Q: What does optB88-vdW give for Ti2Rh2AsP (#115) (remark: without LO-TO splitting)?
A: The highest phonon wavenumber at q = 0 (without LO–TO splitting) is 311 cm^-1.

Task: estimate the rVV10 result for NaTaOCl4 (#5) (remark: doubtful).
Answer: softest optical mode frequency at q = 0 (negative if unstable) 15.93 cm^-1

Q: What does hybrid DFT (HSE06) give for Zn6S5Te (#8) (-1% uniaxial strain parallel to [010]) (remark: without LO-TO splitting)?
A: The highest phonon wavenumber at q = 0 (without LO–TO splitting) is 335 cm^-1.

Q: What does MACE-MPA-0 (machine-learned potential) give for CsGaSe2 (#15)?
A: The softest optical mode frequency at q = 0 (negative if unstable) is 20.06 cm^-1.

Q: What does DD-r2SCANH give for Sn2Ge3S2Te3 (#8) (-0.5% uniaxial strain parallel to [100])?
A: The theoretical VBM–CBM gap is 0.8 eV.

Q: What does BEEF-vdW give for CdZn2HgSeTe3 (#8) ((001) plane strained biaxially by +2%)?
A: The softest optical mode frequency at q = 0 (negative if unstable) is 21.87 cm^-1.

Task: estimate the DFT (r2SCAN) result for MoTaO4 (#113).
Answer: ρ 8.282 g/cm^3, average distance from each atom to its closest neighbor 1.981 Å, lattice parameter along the a axis 4.868 Å, c lattice constant 5.768 Å and average distance from the Ta site to its 6 nearest neighbors 2.037 Å

Task: estimate the PET-OMat-S (machine-learned potential) result for CaCu (Pm-3m).
Answer: average volume per atom 22 Å3/atom

Q: What does DFT-PBEsol give for Sc3InN4 (Pmmm)?
A: The theoretical minimum direct band gap is 0.660 eV.

Q: What does DFT-PBEsol give for Ga3Al2P2Sb3 (#160) ((0001) plane strained biaxially by +0.5%)?
A: The average volume per atom is 25 Å3/atom.

Task: estimate the DFT (r2SCAN) result for Cu2CdSiS2Te2 (C2) (+2% uniaxial strain along [001]).
Answer: softest optical mode frequency at q = 0 (negative if unstable) 51.82 cm^-1

Task: estimate the DFT (LDA) result for TaNbPt2S6Se2 (#8) (-4.5% (001) biaxial strain, out-of-plane dimension fixed).
Answer: theoretical VBM–CBM gap 0.0 eV

Q: What does r2SCAN+rVV10 give for Nb2BC (#38)?
A: The electronic DOS in a window of about ±0.2 eV centered on the Fermi energy is 0.367 states/eV per atom and the average band velocity magnitude at EF is 6.433 10⁵ m/s.

Q: What does DFT (r2SCAN) give for Li2MgZnN2 (#160)?
A: The orientationally averaged effective hole mass (harmonic average) is 0.513 mₑ.

Q: What does DFT (r2SCAN) give for CdHgZn3Se5 (#160) (remark: doubtful)?
A: The orientation-averaged phonon thermal conductivity at room temperature is 1.918 W/m-K and the directionally averaged lattice thermal conductivity at room temperature without isotope scattering is 1.966 W/m-K.

Task: estimate the SevenNet-l3i5 (machine-learned potential) result for Pd6In3Tl2Ga (#65).
Answer: average volume per atom 18 Å3/atom

Q: What does PET-OMAD-S+D3(BJ) (machine-learned potential) give for H3BOF4 (#2) (under an applied pressure of 3 GPa)?
A: The average volume per atom is 8 Å3/atom.
Measurements on H3BOF4 (P-1) at ambient pressure find a volume of 9.84 Å³/atom (diffraction).

Q: What does DFT (LDA) give for Pb3Sn3Se2S4 (P1) (remark: doubtful)?
A: The me* is 0.24 mₑ.

Q: What does DFT-PBEsol give for Ba6SrCa2Zn3 (#35) (+3% (001) biaxial strain, out-of-plane dimension fixed)?
A: The softest optical mode frequency at q = 0 (negative if unstable) is 35.28 cm^-1.

Q: What does AM05 give for MnWV4 (#119)?
A: The theoretical VBM–CBM gap is 0.0 eV.

Task: estimate the HSE06+BSE result for SO2 (P1).
Answer: Eb (lowest direct exciton) 4.099 eV and energy of the first bright exciton 3.430 eV

Q: What does PBEsol+D3(BJ) give for CsAgS (#194)?
A: The theoretical minimum direct band gap is 0.838 eV.

Q: What does r2SCAN+D3(BJ) give for InSe (#12)?
A: The formation energy is -0.6 eV atom⁻¹.
Experimentally, InSe (R3m) has a formation enthalpy of -118 kJ/mol (at 298 K).

Task: estimate the DFT (r2SCAN) result for Cs3KAu2AsP (#6) ((001) plane strained biaxially by -2%).
Answer: E_strain 1.638 meV atom⁻¹ and direction-averaged in-plane stress σip (positive for tension) -0.390 GPa